Computed values

Within vdW-DF2, alpha-K₂Hg₃Sn₂S₈ is found to have a formation energy of -0.53 eV atom⁻¹.
fluorite-type CoSi₂ was studied in revTPSS, where its formation energy equals -0.55 eV atom⁻¹. In the lab, it shows a formation enthalpy of -102.9 kJ/mol.
Within vdW-DF-cx, zinc-blende CdTe (space group F4̄3m, cubic) is found to have a formation energy of -0.34 eV atom⁻¹. As measured, it has a formation enthalpy of -24 kcal/mol, or -0.52 eV/atom (300 K).
Within PET-OMATPES (a learned potential that was trained on r2SCAN), at its own relaxed structure and not DFT's, tetragonal SrC2 (space group I4/mmm) is found to have a formation energy of -0.14 eV atom⁻¹. In the lab, it shows a formation enthalpy of -84.5 kJ/mol (tetragonal, 298 K).
Within rVV10, marcasite-type OsP2 (space group Pnnm) is found to have a formation energy of -0.46 eV atom⁻¹. Experimentally, it has a formation enthalpy of -31.5 kcal/mol (298 K).
Within r2SCAN+D3, red bronze KMo3O9 (space group C2/m) is found to have a formation energy of -2.16 eV atom⁻¹.
Heusler Mn₂VGa (space group Fm3̄m, cubic) was studied in MACE-MPA-0 (a learned potential that was trained on PBE), at its own relaxed structure and not DFT's, where its formation energy equals -0.24 eV atom⁻¹.
β-Cs₂SO₄ was studied in rev-vdW-DF2, where its formation energy equals -1.98 eV atom⁻¹. Measurements on it find a formation enthalpy of -1443 kJ/mol (298 K).
cubic Laves phase LaIr₂ was studied in revPBE+D3, where its formation energy equals -0.68 eV atom⁻¹.
Within revPBE, Ni₃TeO₆ (space group R3, rhombohedral) is found to have a formation energy of -0.66 eV atom⁻¹. In the lab, Ni3TeO6 (R3) shows a formation enthalpy of -1265 kJ/mol (powder, 298 K, transpiration vapour pressure).
Within HSEsol, ulexite (NaCaB₅O₆(OH)₆·5H₂O) is found to have a formation energy of -1.77 eV atom⁻¹.
Within optB88-vdW, monoclinic MoO2 (space group P21/c) is found to have a formation energy of -2.20 eV atom⁻¹. As measured, MoO2 (P21/c) has a formation enthalpy of -588.9 kJ/mol (298 K).
ZnCo2O4 (space group Fd-3m) was studied in r2SCANh, where its formation energy equals -1.57 eV atom⁻¹.
Within vdW-DF2, xenotime YPO₄ is found to have a formation energy of -3.20 eV atom⁻¹.
Within r2SCAN meta-GGA, L12 TaRh₃ is found to have a formation energy of -0.65 eV atom⁻¹.
rock-salt PbSe was studied in r2SCAN meta-GGA, where its formation energy equals -0.68 eV atom⁻¹. Experimentally, it has a formation enthalpy of -0.5332 eV/atom (298 K).
Within optB88-vdW, O'3-NaNiO₂ is found to have a formation energy of -1.36 eV atom⁻¹.
BaNd₂CuO₅ (space group P4/mbm, tetragonal) was studied in revPBE+D3, where its formation energy equals -2.56 eV atom⁻¹.
senarmontite (Sb₂O₃) was studied in HSE06, corrected for spin-orbit coupling, where its formation energy equals -1.26 eV atom⁻¹. In experiments on it, the formation enthalpy is -344.3 kcal/mol for Sb4O6 (senarmontite, 298 K).
Cs₅P₅Se₁₂ (space group P4̄, tetragonal) was studied in r2SCAN meta-GGA, where its formation energy equals -0.75 eV atom⁻¹.
kamiokite (Fe₂Mo₃O₈) was studied in r2SCAN+rVV10, where its formation energy equals -1.93 eV atom⁻¹.
Within HSE06 hybrid DFT, δ-TiN is found to have a formation energy of -1.83 eV atom⁻¹. Measurements on TiN (Fm-3m) find a formation enthalpy of -338.1 kJ/mol (cubic, 298 K).
greenockite (CdS) was studied in r2SCANh, where its formation energy equals -0.84 eV atom⁻¹. In the lab, it shows a formation enthalpy of -34.5 kcal/mol, or -0.748 eV/atom (α, wurtzite, 298 K).
Within revTPSS, Cu₂ZnSiS₄ (space group Pmn2₁, orthorhombic) is found to have a formation energy of -0.46 eV atom⁻¹.
Within DFT (PBEsol), orthorhombic YFeO3 (space group Pnma) is found to have a formation energy of -2.49 eV atom⁻¹.
Sc2Co (space group I4/mcm) was studied in optB88-vdW, where its formation energy equals -0.31 eV atom⁻¹. In the lab, it shows a formation enthalpy of -80.2 kJ/mol, or -0.277 eV per atom (give or take 0.02, by direct synthesis calorimetry).
Within revPBE, α-GeTe is found to have a formation energy of -0.08 eV atom⁻¹. Experimentally, GeTe (R3m) has a formation enthalpy of -49.5 kJ/mol (powder, 298 K).
Within r2SCAN meta-GGA, ZrB12 (space group Fm-3m) is found to have a formation energy of -0.23 eV atom⁻¹.
rutile CrO₂ (space group P4₂/mnm, tetragonal) was studied in LAK, where its formation energy equals -2.22 eV atom⁻¹. As measured, it has a formation enthalpy of -598 kJ/mol (298 K).
CsGeI₃ (space group R3m, rhombohedral) was studied in MS2, where its formation energy equals -0.86 eV atom⁻¹.
Within vdW-DF3-opt2, D024 HfPd3 (space group P63/mmc) is found to have a formation energy of -0.90 eV atom⁻¹. In the lab, HfPd3 (P63/mmc) shows a formation enthalpy of -354 kJ/mol (powder, direct synthesis calorimetry).
TlBiTe₂ (space group R3̄m, rhombohedral) was studied in HSEsol, where its formation energy equals -0.32 eV atom⁻¹.